Calculated properties

crystal & symmetry & case & theory & remark & result & expt. \\
\hline
monoclinic Cd3 Hg1 Se4 & Pm & - & PBE+D3(BJ) & - & V/N 29 Å3/atom & - \\
trigonal C1 Ge3 & P-3m1 & - & GFN1-xTB (tight binding) & - & elastic modulus C44 35.26 GPa & - \\
tetragonal As2 Cu1 Ga1 Rb1 & P-4m2 & at 6 GPa & LDA & doubtful & DOS within ~0.2 eV of EF 0.194 states/eV per atom & - \\
monoclinic barium bismuthate & C2/m & - & MACE-MPA-0 (machine-learned potential) & - & V/N 17 Å3/atom & volume = 16.35 Å³/atom (diffraction) \\
hexagonal Ge1 Sn1 & P6_3mc & - & r2SCAN & - & bulk modulus 55 GPa & - \\
trigonal Ge2 Hf1 O5 Zn1 & P3m1 & - & rVV10 & - & enthalpy of formation -1.9 eV per atom & - \\
monoclinic HfO2 & P21/c & +3% biaxial strain in the (001) plane, other dimensions held & PBEsol & doubtful & hole eff. mass (directional harmonic avg.) 2.292 m₀; strain energy per atom 32.05 meV/atom & - \\
ZnS & P63/mmc & - & WC & - & enthalpy of formation -0.5 eV per atom & ZnS (phase not stated): formation enthalpy = -205.6 kJ/mol (298 K) \\